{"compound": "olivine-type Mg2GeS4", "method": "r2SCAN+rVV10", "mass density [g cm⁻³]": 2.91, "decomposition energy ΔEd (compound minus competing phases) [meV per atom]": -39, "E_coh per atom [eV atom⁻¹]": 4.04}
{"compound": "Li2Cr2TiO6", "space_group": "C2/m", "system": "temperature: 300", "method": "Boltzmann equation in PET-OMat, on a structure that the potential relaxed and DFT didn't", "isotropic average of the lattice thermal conductivity κl at 300 K from MLP-based BTE calculations [W/(m·K)]": 5.47, "maximum directional lattice thermal conductivity κ_lat at T = 300 K (BTE with MLIP force constants) [W/(m·K)]": 8.20, "lowest directional lattice thermal conductivity at 300 K from the Boltzmann transport equation with a machine-learning interatomic potential [W/(m·K)]": 1.63, "MLIP-based Boltzmann-transport lattice thermal conductivity anisotropy (highest/lowest direction) at 300 K": 5.03, "average lattice thermal conductivity without isotope scattering at 300 K from the Boltzmann transport equation with a machine-learned interatomic potential [W/(m·K)]": 5.49, "mean relative phonon linewidth at 300 K (BTE, machine-learning potential) [%]": 7.17}
{"compound": "InGaTe3", "space_group": "Cc, No. 9", "method": "DFT-PBEsol", "remark": "with a line 92% as strong at 171 cm⁻¹", "ν of the most intense IR absorption [cm^-1]": 181}
{"compound": "ZrFe3Si2(11-20) slab", "space_group": "P6/mmm, No. 191", "method": "DFT-r2SCAN", "WF [eV]": 4.12}
{"compound": "Ag2MnGeSe4", "space_group": "I-4, No. 82", "method": "r2SCAN, with PBEsol+U's ε∞", "static dielectric constant": 12.4}
{"compound": "TmLu2Fe9", "space_group": "R-3m, No. 166", "method": "DFT-r2SCAN", "bulk modulus B0 [GPa]": 122}
{"compound": "CdAlSbTe", "space_group": "R3m, No. 160", "method": "DFT-r2SCAN", "formation energy from the elements [eV atom⁻¹]": -0.40}
{"compound": "Pd7Se4", "space_group": "P21212", "method": "r2SCAN+rVV10", "net magnetization [μ_B/atom]": 0.00}
{"compound": "SrAg2SnSe4", "space_group": "I222, No. 23", "method": "r2SCAN+rVV10", "mass density [g cm⁻³]": 5.79, "decomposition energy ΔEd (compound minus competing phases) [meV per atom]": 10, "E_coh per atom [eV atom⁻¹]": 3.62}
{"compound": "BGGSe", "space_group": "P1, No. 1", "system": "temperature: 300", "method": "Boltzmann equation in PBEsol", "mean κL at 300 K (BTE, PBEsol) [W/(m·K)]": 0.614, "PBEsol Boltzmann-transport lattice thermal conductivity κl along the lowest-κ direction at 300 K [W/(m·K)]": 0.56, "ratio of highest to lowest directional lattice thermal conductivity at 300 K from the Boltzmann transport equation with PBEsol": 1.28, "PBEsol-BTE average phonon linewidth normalized by frequency at 300 K [%]": 3.25, "κC/(κP + κC) at T = 300 K (PBEsol phonon BTE) [%]": 21.01, "lab value": "BaGa2GeSe6 (R3): thermal conductivity 0.63 W/(m K) (in the basal plane, 298 K)"}
{"compound": "potassium fluorotitanate", "space_group": "P-3m1, No. 164", "method": "r2SCAN+U+rVV10", "V/N [Å3/atom]": 14.0, "lab value": "volume 14.63 Å³/atom (diffraction)"}
{"compound": "TaGe", "space_group": "P213, No. 198", "method": "the Boltzmann equation for a metal (on r2SCAN's electron-phonon coupling, with PBEsol's spin-orbit correction)", "r2SCAN electron mean free path at 300 K, including any spin-orbit correction [nm]": 8.0, "phonon-limited electrical resistivity at 300 K (r2SCAN, including any spin-orbit correction) [μΩ cm]": 22.99, "line resistivity at 8 nm linewidth and 300 K (square cross-section, r2SCAN with any spin-orbit coupling correction) [μΩ cm]": 46.6, "τ_Drude(300 K) [fs]": 12.5, "r2SCAN electrical resistivity anisotropy ratio (max/min, including any SOC correction)": 1.00, "ρph(300 K) along the best-conducting direction (r2SCAN, SOC-corrected where applicable) [μΩ cm]": 22.99}
{"compound": "Ca2PrZn", "space_group": "I4/mmm", "system": "(100) surface", "method": "r2SCAN+rVV10", "WF [eV]": 2.97}
{"compound": "LiRuF6", "space_group": "R-3, No. 148", "system": "start: r²SCAN", "method": "G₀W₀@r2SCAN", "G0W0 quasiparticle band gap (r2SCAN starting point) [eV]": 4.85, "smallest direct QP gap between same-spin bands from single-shot GW on r2SCAN [eV]": 4.92, "spin splitting of the conduction band edge (r2SCAN+G0W0) [eV]": 0.00, "spin splitting ΔE_VBM (G₀W₀/r²SCAN) [eV]": 0.00}
{"compound": "Cu2MgGeTe4", "space_group": "I-42m", "method": "AMSET without the carriers' screening of phonons (r2SCAN's bands fitted to HSE06's, with spin-orbit coupling)", "fraction of electron scattering due to polar phonons in the pure crystal at 300 K [%]": 81, "thermoelectric power factor (PF) anisotropy ratio, best/worst axis, with electron doping optimised for the best axis (AMSET, T = 300 K)": 1.3, "(S²σ)_max along the best-performing axis (n-type, T = 300 K, AMSET) [μW/(cm K²)]": 22.1, "n-type electrical conductivity from AMSET at a carrier density of 10¹⁹ cm⁻³ and T = 300 K [S/cm]": 352, "μe (n = 10¹⁹ cm⁻³, 300 K, AMSET) [cm²/(V s)]": 219}
{"compound": "ScAlSi", "space_group": "P-62m", "method": "DFT-r2SCAN", "mass density [g cm⁻³]": 3.25, "decomposition energy ΔEd (compound minus competing phases) [meV per atom]": 54, "E_coh per atom [eV atom⁻¹]": 4.66, "DOS at EF [per eV per atom]": 0.38}
{"compound": "AsSe2", "space_group": "C2", "method": "r2SCAN+rVV10", "bulk modulus B0 [GPa]": 19}
{"compound": "AgCd2InS4", "space_group": "Cm", "system": "(001) surface", "method": "DFT-r2SCAN", "remark": "may be polar", "surface formation energy [J m⁻²]": 0.52}
{"compound": "Th6Cd23(110) slab", "space_group": "Fm-3m, No. 225", "method": "DFT-r2SCAN", "surface formation energy [J m⁻²]": 0.92}
{"compound": "Mn2Fe5Al", "space_group": "R-3m", "system": "(02-21) surface", "method": "DFT-r2SCAN", "remark": "perhaps lowered by a distortion", "surface formation energy [J m⁻²]": 2.16}
{"compound": "Li2PdIn(111) slab", "space_group": "F-43m, No. 216", "method": "DFT-PBEsol", "surface formation energy [J m⁻²]": 0.83}
{"compound": "delafossite cuprous ferrite", "method": "r2SCAN, with a whole hole", "O K-edge XANES first-peak cross section (full core hole) [Mb]": 0.889, "O K-edge first-peak energy with a full core hole [eV]": 532.46, "position of the first maximum in the first derivative of the full-core-hole O K-edge XAS spectrum [eV]": 529.7, "photon energy of the most intense O 1s NEXAFS resonance with a full core hole [eV]": 540.8}
{"compound": "AgCu2PS4", "space_group": "Pmn21, No. 31", "method": "Boltzmann equation in r2SCAN", "relative coherence contribution to the lattice thermal conductivity at 300 K (BTE, r2SCAN) [%]": 12.68, "lattice thermal conductivity anisotropy ratio κ_max/κ_min at 300 K (BTE, r2SCAN)": 1.16, "lattice thermal conductivity along the least conductive direction at 300 K (r2SCAN) [W/(m·K)]": 1.14, "average phonon linewidth-to-frequency ratio at 300 K from the Boltzmann transport equation with r2SCAN [%]": 4.99, "Tr(κL)/3 at 300 K from DFT (r2SCAN) and the Boltzmann transport equation [W/(m·K)]": 1.25}
{"compound": "Cu2ZnSiSe4", "space_group": "Pmn21", "method": "r2SCAN+rVV10 with independent particles and HSE06's gap, at long wavelengths", "Δn(ω→0) in the IPA": 0.084, "long-wavelength refractive index (IPA)": 2.71}
{"compound": "YScZn", "space_group": "P4/nmm, No. 129", "method": "DFT-PBEsol", "V/N [Å3/atom]": 22.5}
{"compound": "pyrochlore Mn2In2O7", "method": "r2SCAN+U", "formation energy from the elements [eV atom⁻¹]": -1.91}
{"compound": "gadolinium scandate(001) slab", "space_group": "Pnma, No. 62", "method": "DFT-r2SCAN", "surface formation energy [J m⁻²]": 1.46}
{"compound": "Sc5Si6", "space_group": "Cmmm, No. 65", "method": "DFT-r2SCAN", "V/N [Å3/atom]": 17.8}
{"compound": "Pd5GeSb", "space_group": "P63cm, No. 185", "system": "gap: HSE06, wavelength: 365, period: 100, width: 30, height: 150", "method": "r2SCAN, with independent particles", "n_film(365 nm)": 1.92, "thin-film extinction coefficient (k) at λ = 365 nm": 2.26}
{"compound": "Hf3TlC", "space_group": "Pm-3m, No. 221", "method": "r2SCAN+rVV10", "net magnetization [μ_B/atom]": 0.00}
{"compound": "PbNi(BO3)2", "space_group": "R-3, No. 148", "method": "HSE06, on the structure from r2SCAN+U", "ion-clamped dielectric constant": 4.08}
{"compound": "Sc4Ni3Al16(203) slab", "space_group": "P4/mmm, No. 123", "system": "no spin", "method": "DFT-r2SCAN", "surface formation energy [J m⁻²]": 1.46}